Computed values

RuPtO4 (Cmmm, #65) | r2SCAN meta-GGA | net magnetic moment μ: 0.20 Bohr magnetons per atom
Ti2Fe3S4 (Cm) | DFT (PBEsol) | net magnetic moment μ: 0.63 Bohr magnetons per atom
FeCo2Sn4 (I4/mmm, #139) | PBEsol+SOC | net magnetic moment μ: 0.27 Bohr magnetons per atom
MnCu4In (F-43m, #216) | r2SCAN meta-GGA | net magnetic moment μ: 0.71 Bohr magnetons per atom
rhombohedral LaFeO3, -1.2% biaxial strain in the (0001) plane | HSE06 hybrid DFT | net magnetic moment μ: 1.00 Bohr magnetons per atom; vs observed: unstrained LaFeO3 (orthorhombic perovskite, Pnma): saturation moment per atom 0.0088 μB (single crystal, in a saturating field, weak ferromagnetic moment of canted antiferromagnet)
WRuCo2 (I-4m2, #119) | PBEsol+SOC | net magnetic moment μ: 0.42 Bohr magnetons per atom
MnRhPtAl (F-43m), on the lattice of MnCoPtAl | DFT (PBEsol) | net magnetic moment μ: 1.11 Bohr magnetons per atom
MnPd2PtO6 (Cmmm, #65), +1.5% biaxial strain in the (001) plane | TASK | net magnetic moment μ: 0.46 Bohr magnetons per atom
L12 VPt3, +1% uniaxial strain along [111] | HSE06 hybrid DFT (remark: doubtful) | net magnetic moment μ: 0.33 Bohr magnetons per atom; vs observed: unstrained VPt3 (Pm-3m): saturation moment per atom 0.025 μB (4.2 K, high-field magnetization to 150 kOe)
WMnIrRh (I-4m2, #119) | r2SCAN meta-GGA (remark: not the ground state) | net magnetic moment μ: 0.86 Bohr magnetons per atom
MnVSe4 (P2/m, #10) | rVV10 | net magnetic moment μ: 0.69 Bohr magnetons per atom
Rb2MnI4 (I4/mmm, #139), -0.75% biaxial strain in the (001) plane | DFT-LDA | net magnetic moment μ: 0.00 Bohr magnetons per atom
CsGdO2 (P63/mmc, #194) | HSE06 hybrid DFT | net magnetic moment μ: 1.75 Bohr magnetons per atom
RbNiAsF6 (P3, #143), on the lattice of RbNiSbF6 | HSE06 hybrid DFT | net magnetic moment μ: 0.22 Bohr magnetons per atom
SnFe3Ge2 (P6/mmm, #191) | r²SCAN+rVV10 | net magnetic moment μ: 1.09 Bohr magnetons per atom
MgVI4 (R-3m, #166) | SCAN+rVV10 | net magnetic moment μ: 0.50 Bohr magnetons per atom
MnPd5 (P-62m, #189) | HSE06 hybrid DFT (remark: not the ground state) | net magnetic moment μ: 0.99 Bohr magnetons per atom
EuRhSi (P4/nmm) | DFT (PBEsol) | net magnetic moment μ: 2.38 Bohr magnetons per atom
Ti2CrN (R-3m, #166) | r²SCAN-L | net magnetic moment μ: 0.43 Bohr magnetons per atom
MnFe2Al3 (Cmmm, #65) | HSE06 hybrid DFT | net magnetic moment μ: 0.00 Bohr magnetons per atom
CaTiF5 (C2/c, #15) | HSE06 hybrid DFT | net magnetic moment μ: 0.14 Bohr magnetons per atom
Co2Ni3Ag (P4/mmm, #123), +0.75% biaxial strain in the (001) plane | DFT (PBEsol) | net magnetic moment μ: 0.88 Bohr magnetons per atom
Ni3Au3Pd2 (C222) | DFT-LDA | net magnetic moment μ: 0.22 Bohr magnetons per atom
Pt7Ni (Fm-3m, #225), +1% biaxial strain in the (001) plane | optB88-vdW (remark: doubtful) | net magnetic moment μ: 0.22 Bohr magnetons per atom